Calculated properties

Crystal & Space group & Case & experiment & Functional & Remark & Result \\
\hline
calcite-type scandium borate & - & temperature: 300 & thermal conductivity = 23 W/(m K) (along c, 300 K, absolute steady-state longitudinal heat flow) & Boltzmann equation in r2SCAN & - & average κ$_{L}$ at 300 K (BTE, r2SCAN) 17.93 W m-1 K-1; lowest principal lattice thermal conductivity at 300 K from the phonon Boltzmann equation with r2SCAN force constants 17.15 W m-1 K-1; anisotropy factor κ$_{lat}$(max)/κ$_{lat}$(min) at T = 300 K from the BTE with the r2SCAN meta-GGA 1.07; mean relative phonon linewidth at 300 K (BTE, r2SCAN) 1.09 %; proportion of κ$_{L}$ due to wave-like phonon tunnelling at 300 K (Boltzmann equation, r2SCAN) 2.30 % \\
rock-salt ytterbium monoxide & - & - & - & r2SCAN meta-GGA & - & density 11.56 g cm⁻³; energy above the lowest-energy combination of other phases -152 meV atom⁻¹; atomisation energy per atom 5.61 eV atom⁻¹ \\
CuBe4CoO6 & P-3m1 & temperature: 300, grain: 1000 & - & r2SCAN+U & - & lattice thermal conductivity along the c axis at 300 K (BTE, r2SCAN+U) 43.45 W m-1 K-1 \\
(103)-oriented Li$_{5}$AgIn$_{4}$Al$_{2}$Te$_{12}$ surface & I-4, tetragonal & - & - & r2SCAN meta-GGA & - & surface energy per unit area 0.37 J m-2 \\
TlCuZnI4 & I222 & - & - & r2SCAN meta-GGA & - & ΔH$_{f}$ -0.57 eV atom⁻¹ \\
(10-1)-oriented sodium hafnate surface & C2/m, monoclinic & - & - & r2SCAN meta-GGA & - & E$_{vac}$ − E$_{VBM}$ 5.19 eV \\
(100)-oriented Na$_{3}$W$_{2}$O$_{7}$ surface & Cmc2$_{1}$, orthorhombic & - & - & r2SCAN+rVV10 & - & work function 2.19 eV \\
(111)-oriented Li$_{3}$Ca$_{4}$NbSi$_{4}$ surface & P-43m, cubic & - & - & r2SCAN meta-GGA & may be polar & surface energy per unit area 0.66 J m-2 \\